Calculated properties

WC gives CsKAgBiBr6 [F-43m] a calculated band gap of 1.0 eV.
PBE predicts that β-tin nitride has a formation energy of 0.3 eV/atom.
HSE06@PBE predicts that a sheet of Sn2GeSe6 [P-31m] (2 layers) has a calculated smallest direct gap of 1.147 eV.
MACE-MPA-0 (machine-learned potential) predicts that a (110)-oriented zinc-blende SiGe surface [F-43m] (H-terminated 11.8 Å slab) has a surface energy relative to the bulk and H2 molecules of 0.154 J/m².
r2SCAN gives hexagonal Ta3AlC2 [P6_3/mmc] a density of states within about 0.4 eV of the Fermi level of 0.173 states/eV per atom.
LDA predicts that a neutral Nb-on-Mo antisite defect (NbMo) in hexagonal NbMoS4 [P-6m2] (24-atom host supercell, chemical potentials taken from the elemental phases) (remark: doubtful: it includes the strain energy of another functional's geometry) has a formation energy of -0.6 eV.
r2SCAN gives a free-standing 2D crystal of hexagonal MoSeTe [P6_3mc] (1L nanosheet) (remark: doubtful) an ionization energy of 4.9 eV.
PBE gives a (11-20)-oriented CuPt-ordered InGaP2 surface (4.1 Å thick film) an ionization energy of 5.5 eV.
PBE predicts that orthorhombic Si2P2S [Cmc2_1] has a mean electron effective mass of 0.35 m_e.
PET-MAD-S 1.6 (machine-learned potential) gives a (001)-oriented cubic SnSTe surface [F-43m] (5.6 Å thick film) a surface energy of 0.2 J/m2.
r2SCAN gives the (111) surface of antifluorite K2Se [Fm-3m] (17.2 Å film) (remark: doubtful: it includes the strain energy of another functional's geometry) a surface energy of 0.2 J/m2.
PBEsol gives cubic LiGaGe [F-43m] a volume of 18 Å³/atom. When LiGaGe (P63mc) is measured, the volume is 17.07 Å³/atom (diffraction).
HSE03 predicts that a neutral Se vacancy (VSe) (3-fold site) in a sheet of Sb2Se2Te (biaxial strain ε∥ = +1.5%, cell size 35 atoms) (remark: doubtful) has an ionization energy of 4.5 eV.
MACE-MPA-0+D3(BJ) (machine-learned potential) predicts that monoclinic AlIn3GaP5 [Pm] has a shear modulus (Hill average) of 35.01 GPa, a Young's modulus (Hill average) of 91.75 GPa, a highest zone-centre vibration of the computed cell of 428.4 cm⁻¹ and an energy of mixing from In4GaP5 and Al4GaP5 in the R3m structure of 5.607 meV/atom.
PBE predicts that orthorhombic TiW [Cmmm] has a lattice constant a of 3.171 Å, a lattice constant b of 4.555 Å, a lattice constant c of 4.473 Å, a density of 11.91 g/cm³, a mean distance to the nearest neighbour of 2.742 Å and a shortest distance between two atoms of 2.742 Å.
LAK predicts that rhombohedral perovskite lanthanum aluminate has a formation energy of -3.7 eV/atom. In experiments on it, the formation enthalpy is -1801.6 kJ/mol, or -3.7345 eV/atom (perovskite, 298 K).